DFT results

hcp Re in P6$_{3}$/mmc, (0001)-plane biaxial strain: +0.75%; PBEsol; lattice constant a 2.772 Å; unit cell dimension c 4.418 Å; calculated density 21.04 g/cm3; average distance from each atom to its closest neighbor 2.728 Å; shortest Re–X distance (X in the first shell) 2.728 Å; maximum distance from Re to its first-shell neighbors 2.772 Å [expt.: unstrained Re (hcp, P63/mmc): density = 21.1 g/cm³; unstrained Re (hexagonal, P63/mmc): a = 2.761, c = 4.458 Å]
tetragonal O$_{6}$Pb$_{2}$SnZr in I4/m, at 8 gigapascals; PBEsol; lattice constant a 5.651 Å; unit cell dimension c 8.206 Å; calculated density 9.128 g/cm3; average distance from each atom to its closest neighbor 2.147 Å
rhombohedral O$_{6}$SiSnW in R3; rev-vdW-DF2; calculated density 6.012 g/cm3; average distance from each atom to its closest neighbor 1.853 Å; lattice constant a 5.444 Å; unit cell dimension c 13.78 Å; ⟨d$_{NN}$⟩ (W site, 6-fold coordination) 1.953 Å
rhombohedral Al$_{2}$Mg$_{3}$O$_{6}$ in R3m, (0001)-plane biaxial strain: +1.6%; rigid-ion Morse (force field); strain-induced change in total energy 4.973 meV/atom; direction-averaged in-plane stress σ$_{ip}$ (positive for tension) 4.636 GPa
rock salt SSr in Fm-3m; PBE; cell volume per atom 27.9 Å³/atom [expt.: volume = 27.26 Å³/atom (diffraction)]
cubic BaO$_{3}$Zr; MACE-MPA-0 (machine-learned potential); modulus of rigidity (Hill average) 85.47 GPa; Hill Young's modulus E$_{H}$ 215.4 GPa; C$_{11}$ 285.1 GPa; C$_{12}$ 81.87 GPa; C$_{44}$ 76.12 GPa; VRH Poisson's ratio 0.260 [expt.: shear modulus = 103 GPa (cubic perovskite), Young's modulus = 240.5 GPa (polycrystal, 96% dense, 298 K), Poisson's ratio = 0.237 (polycrystal, 96% dense, 298 K)]
hexagonal B$_{2}$NP in P-6m2; rev-vdW-DF2; formation energy per atom 0.11 eV/atom
orthorhombic Mo$_{3}$S$_{8}$V in Imm2, sheared by +1.5% between the [100] and [001] axes; PBE+D3(BJ); average DOS within approximately ±0.4 eV of the Fermi level 0.243 states/eV per atom; strain-induced change in total energy 1.005 meV/atom; shear stress τ 1.263 GPa